Simulation summary

crystal, space group, case, experiment, method, remark, result
rock-salt RbH, -, -, "volume = 27.35 Å³/atom (298 K, diffraction)", DFT (PBEsol), -, volume per atom 26 Å^3/atom
MgAg2SiSe4, #82, in the MgAg2SiS4 lattice, -, MS2, doubtful, hole effective mass (harmonic mean over directions) 0.647 mₑ
Ca2Sb, #139, in the La2Sb lattice, -, DFT (PBEsol), -, average nearest-neighbor distance ⟨dNN⟩ 3.284 Å; mean first-shell distance ⟨R⟩ for the Ca site 3.300 Å
GaS, -, 2D slab, -, DFT (PBE), -, theoretical E_gap 2.3 eV